First-principles data

Crystal & Space group & Method & Mean atomic volume [Å3/atom] & measured \\
\hline
orthorhombic Zr$_2$PtCu & Amm2, No. 38 & r2SCAN & 18.4 & - \\
bcc niobium & - & B3LYP & 18.5 & volume 18.07 Å³/atom (diffraction) \\
BaSc3(BO3)4 & R32 & r2SCAN & 11.6 & - \\
tetragonal Sr$_5$Ge$_2$Sb & I4/mcm, No. 140 & r2SCAN & 33.7 & - \\